DFT results

r2SCAN+U gives monoclinic KNa2Ni3O6 (Cm) a formation energy per atom of -1.30 eV/atom. r2SCAN predicts that hexagonal Ti6ZnGe (P-6m2) has a mean atomic volume of 16.0 A^3/atom. r2SCAN+rVV10 gives tetragonal BaCa2Sb2 (I4/mmm) a formation energy per atom of -1.13 eV/atom. HSE06 gives RhTeI (F-43m) a calculated minimum direct band gap of 1.55 eV and a calculated band gap in the presence of spin-orbit coupling of 1.05 eV. r2SCAN+U gives monoclinic Li3CoF6 (C2/m) a calculated minimum direct band gap of 2.50 eV. the RPA on the volume (on PBEsol's orbitals) predicts that orthorhombic Ba3AsI3 (Pmmm) has a RPA equilibrium volume of 45.48 A^3/atom. r2SCAN+U predicts that monoclinic Ca2CrNbO6 (P21/c) has a largest atom-resolved magnetic moment of 2.39 Bohr magnetons, a μ_0M_s of 0.00 T and an energy change from FM to the most stable non-FM ordering of -13 meV per magnetic atom. r2SCAN+U fit to orders, Monte Carlo gives MoF3 (Pm-3m) (transition: Néel) an antiferromagnetic ordering temperature T_N by total-energy mapping of 256 K. Measurements on MoF3 (R-3c) find a Néel temperature of 185 K (NMR). r2SCAN+rVV10 predicts that KBiCdO4 (P21/m) has a total magnetic moment per atom of 0.00 Bohr magnetons per atom. r2SCAN+rVV10 gives tetragonal Li2HgCl4 (I-4) a formation energy per atom of -1.52 eV/atom. HSE06 gives Sr5NbN5 (Pbcm) an ε_∞ of 5.17, a lowest zone-center optical phonon frequency of 31 cm⁻¹ and a max. Gamma-point phonon frequency (incl. LO/TO splitting) of 794 cm⁻¹. HSE06 gives trigonal Li2LuYTe4 (P-3m1) a calculated E_gap of 1.52 eV. r2SCAN gives orthorhombic FePS (Fdd2) a formation energy per atom of -0.47 eV/atom. r2SCAN+rVV10 predicts that orthorhombic RbNaSe3 (Cmc21) (without spin polarization) has a shear modulus μ of 10 GPa and an elastic modulus of 26 GPa. HSE06 predicts that trigonal Bi4GeTe7 (P-3m1) has a calculated E_gap of 0.80 eV. Experiment gives it a band gap of 0.21 eV (powder, temperature dependence of resistivity in the intrinsic region). r2SCAN+rVV10 gives orthorhombic ZnAlSbTe (Pmm2) a formation energy per atom of -0.38 eV/atom.